Calculated properties

HfZrSe4, sheet, +1% biaxial strain in its plane / PET-MAD-S 1.6 (machine-learned potential) / energy relative to the unstrained structure 2.040 meV/atom / average in-plane stress (tensile positive) 0.773 N/m
SnPb [F222, #22], +1% biaxial strain parallel to (100) / LDA / N(E) within ~0.2 eV of E<sub>F</sub> 0.536 states/eV per atom
clausthalite (lead selenide), ε_[110] = +3%, uniaxial / r2SCAN+rVV10 / atomic volume 29.3 Å3/atom [expt.: unstrained PbSe (Fm-3m): volume 28.45 Å³/atom (120 K, diffraction)]
ZrGeO4 [Cmmm], at 3 GPa / GW (G0W0@PBE) / theoretical smallest valence-to-conduction band gap at the same k-point 2.902 eV
Cs<sub>6</sub>Cl<sub>5</sub>Br [Cmmm, #65] / PBEsol / ΔE<sub>f</sub> -1.99 eV/atom
SnIn<sub>5</sub> [R32, #155], +2% biaxial strain parallel to (0001) / PBEsol (remark: doubtful: the k-mesh, or the interpolation on it, may be too coarse) / N(E) within ~0.2 eV of E<sub>F</sub> 0.493 states/eV per atom
Al<sub>3</sub>GaCdZnO<sub>8</sub> [R3m, #160], (0001)-plane biaxial strain: +1.5%, cell clamped out of plane / PBEsol (remark: without LO-TO splitting) / ω<sub>max</sub>(Γ) 760 cm-1
Pb<sub>3</sub>SiS [P3m1, #156], 2 GPa / PET-MAD-S 1.6 (machine-learned potential) / atomic volume 27.7 Å3/atom
Mg4GeSiO8 [P3m1], -1.6% uniaxial strain along [0001] / PBEsol / atomic volume 10.7 Å3/atom
Al<sub>2</sub>YIn<sub>3</sub>N<sub>6</sub> [Cm, #8] / PBE / hole conductivity effective mass (directional harmonic mean) 1.344 mₑ
GaSc<sub>6</sub>N<sub>7</sub> [C2/m, #12] / PBE / theoretical smallest valence-to-conduction band gap at the same k-point 0.821 eV
RbSn2AsBr2 [P-6m2] / PBEsol / cell parameter a 4.200 angstrom / c-axis lattice parameter 12.21 angstrom / mass per unit volume 4.966 g/cm³ / ⟨d<sub>NN</sub>⟩ 3.110 angstrom / minimum first-shell coordination distance d<sub>min</sub> of As 2.944 angstrom / distance from As to its farthest first-shell neighbor 2.944 angstrom
Sn2Ge2Se3Te [Pm], +1.6% uniaxial strain along [010] / rev-vdW-DF2 (remark: doubtful) / distance from Sn to its farthest first-shell neighbor 3.506 angstrom
Ru<sub>3</sub>MoZr<sub>2</sub>Si<sub>3</sub> [Amm2, #38] / r2SCAN+rVV10 (remark: doubtful: it includes the strain energy of another functional's geometry) / ΔE<sub>f</sub> -0.80 eV/atom
GeSi5 [P3m1], +2% uniaxial strain along [0001] / Tersoff (force field) / atomic volume 20.7 Å3/atom
LaNaPI [P4/mmm, #123], at the lattice parameters of NaLaAsI / PET-OMat-S (machine-learned potential) / Voigt–Reuss–Hill shear modulus 21.17 GPa / polycrystalline Young's modulus (Hill) 52.60 GPa / C<sub>11</sub> 76.06 GPa / C<sub>12</sub> 29.19 GPa / C<sub>13</sub> 10.23 GPa / C<sub>33</sub> 60.85 GPa
Zr<sub>2</sub>Pb<sub>3</sub>S<sub>7</sub> [I4/mmm, #139] / r2SCAN (remark: doubtful: it includes the strain energy of another functional's geometry) / ΔE<sub>f</sub> -1.05 eV/atom
silicon carbide [P6<sub>3</sub>/mmc, #194] / LDA / atomic volume 8.1 Å3/atom [expt.: SiC (R3m): volume 10.33 Å³/atom (diffraction)]
chromium niobate [Cmmm, #65] / r2SCAN / theoretical bandgap 0.00 eV [expt.: CrNbO4 (alloy, P42/mnm): band gap 2.39 eV (UV-vis diffuse reflectance)]
ZnLi [R-3m, #166] / r2SCAN / N(E) within ~0.2 eV of E<sub>F</sub> 0.311 states/eV per atom
NbTaK<sub>2</sub>O<sub>6</sub> [P4/mmm, #123], [100], [001] shear strain component = +3.6% / PBEsol / ⟨d<sub>NN</sub>⟩ 2.147 angstrom / minimum first-shell coordination distance d<sub>min</sub> of Ta 1.994 angstrom / distance from Ta to its farthest first-shell neighbor 1.997 angstrom
Fe2CoNi [P4/mmm], +4.5% shear strain between [001] and [100] / PBEsol / ⟨d<sub>NN</sub>⟩ 2.390 angstrom / minimum first-shell coordination distance d<sub>min</sub> of Ni 2.377 angstrom / distance from Ni to its farthest first-shell neighbor 2.885 angstrom
VWZr<sub>2</sub>N<sub>4</sub> [Cm, #8] / r2SCAN / mass per unit volume 8.999 g/cm³ / ⟨d<sub>NN</sub>⟩ 2.166 angstrom / cell parameter a 12.46 angstrom / lattice parameter b 2.971 angstrom / c-axis lattice parameter 5.162 angstrom / angle β between the conventional lattice vectors a and c 114.0 deg
3C-germanium carbide / LDA / B<sub>0</sub> 197 GPa
SnCu<sub>2</sub>Ag [R-3m, #166], 4.5 GPa / r2SCAN / cell parameter a 4.421 angstrom / c-axis lattice parameter 21.60 angstrom / mass per unit volume 9.641 g/cm³ / ⟨d<sub>NN</sub>⟩ 2.638 angstrom / minimum first-shell coordination distance d<sub>min</sub> of Sn 2.615 angstrom / distance from Sn to its farthest first-shell neighbor 3.244 angstrom
NiPtMn<sub>2</sub>Sb<sub>2</sub> [P-62m, #189] / PET-OMat-S (machine-learned potential) / atomic volume 17.6 Å3/atom
cubic perovskite CsHgF3 [Pm-3m], +2% biaxial strain in the (001) plane, other dimensions held / HSE06+D3(BJ) / theoretical bandgap 2.40 eV
rocksalt strontium selenide / PET-MAD-S 1.6 (machine-learned potential) / ΔE<sub>f</sub> -2.40 eV/atom [expt.: formation enthalpy -385.8 kJ/mol (298 K)]
NiPd<sub>2</sub>IrGe<sub>2</sub> [P-4m2, #115], ε_[100] = +2.4%, uniaxial / PBE / theoretical bandgap 0.00 eV
ZnMgAsI [P3m1, #156] / PET-MAD-S 1.6+D3(BJ) (machine-learned potential) / lowest Γ-point phonon frequency excluding acoustic modes (imaginary reported as negative) 31.88 cm-1
Ti<sub>2</sub>HfPb<sub>3</sub>S<sub>9</sub> [Cmmm, #65] / PBE (remark: doubtful: it includes the strain energy of another functional's geometry) / ΔE<sub>f</sub> -0.86 eV/atom
ordered Sb<sub>2</sub>Se<sub>0.5</sub>Te<sub>2.5</sub> [Cm, #8] / PBE+D3(BJ) / atomic volume 30.2 Å3/atom